Computed values

aluminium nitride by revPBE -> elastic tensor component C33 344 GPa, elastic tensor component C44 110 GPa, elastic tensor component C66 121 GPa; vs measured: C33 = 395 GPa (wurtzite), C44 = 125 GPa, C66 = 135 GPa (wurtzite, 300 K, from (C11-C12)/2)
WCl4 (C2/m) by PBE0 -> μ_spin(W) 0.00 μ_B
Ni2ZrAl (Fm-3m) by OFR2 -> a 6.067 Å; vs measured: a = 6.12 Å
calcium pyrotantalate (C2, #5) by LDA -> calculated E_g 3.35 eV
chromous fluoride (P2_1/c, #14) by r2SCAN+D4 -> μ_spin(Cr) 3.09 μ_B; vs measured: ordered moment = 3.96 μB (distorted rutile, for Cr)
beta-magnesium molybdate (C2/m, #12) by PBE0 -> volume 13.4 A^3/atom; vs measured: volume = 13.23 Å³/atom (293 K, diffraction)
spinel cobalt(II) chromite (Fd-3m, #227) by PBE0 -> μ_spin(Co) 2.50 μ_B, μ_spin(Cr) 2.46 μ_B
zircon-type neodymium orthovanadate by MS2 -> heat of formation -3.07 eV atom⁻¹
Ag2 Lu1 (I4/mmm, #139) by RPBE -> a 3.724 Å, lattice parameter c 9.308 Å; vs measured: a = 3.628, c = 9.113 Å (MoSi2 type)
CsCl-type thallous bromide by r2SCAN+rVV10 -> calculated smallest direct band-gap energy E_g,dir 2.18 eV; vs measured: smallest direct gap = 3.02 eV
In1 P2 Se6 Tl1 (P-1, #2), r2SCAN+rVV10 optimized structure by HSE06 (remark: it relaxed far from the starting structure) -> calculated smallest direct band-gap energy E_g,dir 2.35 eV
3R-LaCuO2 by HSEsol -> heat of formation -2.46 eV atom⁻¹